Simulation summary

* hexagonal AlIrLu [P-62m], (0001) plane strained biaxially by -3.6%, remaining dimensions unchanged: r2SCAN computed band gap 0.00 eV
* orthorhombic InScSi2O7 [Imma]: r2SCAN volume 9.4 Å³ per atom
* Sr2YO3F [P4/nmm]: SevenNet-0+D3(BJ) (machine-learned potential) lowest optical phonon at the zone centre (negative if imaginary) -116.2 cm⁻¹
* orthorhombic NbTa2ZrHfC5 [Imm2]: PBEsol density of states within about 0.2 eV of the Fermi level 0.317 states/eV per atom
* tetragonal lutetium niobate [I41/amd]: N12 volume 13.8 Å³ per atom
* TaTiW2 [P42/mmc]: TPSS (remark: doubtful: it includes the strain energy of another functional's geometry) energy of formation 0.02 eV per atom
* monoclinic Sn3Hf2Se10 [C2/m], under biaxial strain of +0.75% in the (001) plane: rev-vdW-DF2 computed band gap 0.00 eV
* orthorhombic indium(III) telluride [Imm2]: vdW-DF-C09 energy relative to the F-43m structure -30.37 meV/atom
* tetragonal PdCo2CrN [P4/mmm], uniaxial [001] strain of +2.4%: PBEsol net moment 0.87 μB per atom
* chalcopyrite silver aluminium sulfide: MACE-MPA-0+D3(BJ) (machine-learned potential) volume 20.9 Å³ per atom [experiment: volume = 20.80 Å³/atom (diffraction)]
* orthorhombic NiCoMoSi6 [Imm2]: r2SCAN energy of formation -0.21 eV per atom
* trigonal Mg2BaP2O8 [P-3]: SevenNet-0 (machine-learned potential) shear modulus (Hill average) 24.18 GPa, Young's modulus (Hill average) 64.55 GPa, elastic constant C11 104.2 GPa, elastic constant C12 50.35 GPa, elastic constant C13 45.95 GPa, elastic constant C33 94.32 GPa
* ErIrSi3 [I4mm]: PBEsol lattice constant a 4.134 Å, lattice constant c 9.798 Å, density 8.799 g/cm³, mean distance to the nearest neighbour 2.472 Å, shortest distance from Ir to its first shell of neighbours 2.316 Å, longest distance from Ir to its first shell of neighbours 2.346 Å
* Be2SnPbAs4 [I-4], at 3 GPa: PBEsol computed band gap 0.00 eV
* tetragonal TlLi2AsS4 [I-42m], under biaxial strain of +1% in the (100) plane: r2SCAN mean electron mass 0.92 electron masses
* trigonal V3TaTi2C4 [P-3m1]: MACE-MPA-0 (machine-learned potential) energy of formation -0.49 eV per atom
* monoclinic Pt3Pd3Ge8 [Pm], Pm configuration, 50% heteroatomic pairs: PBEsol volume 17.3 Å³ per atom
* Ti3Fe4Ga [P4/mmm]: mBEEF computed band gap 0.00 eV
* scheelite-type lanthanum arsenate: PBEsol hole mass (harmonic mean over directions) 2.286 m_e
* hexagonal CoHf6S2 [P-62m]: PBEsol bulk modulus 150 GPa
* monoclinic Lu2SSe2 [C2]: SevenNet-l3i5 (machine-learned potential) transverse speed of sound in a polycrystal 1.966 km/s, elastic Debye temperature 217.9 K
* cubic Pd3V [Pm-3m], under biaxial strain of -0.5% in the (001) plane: PBEsol computed band gap 0.00 eV
* Mo2O2ICl7 [P1], at 1 GPa: r2SCAN+rVV10 mean electron mass 1.37 electron masses
* monoclinic C28H16N2 [C2/c], at 3 gigapascals: r2SCAN+D4 volume 8.7 Å³ per atom [experiment: C28H16N2 (C2/c) at ambient pressure: volume = 10.38 Å³/atom (190 K, diffraction)]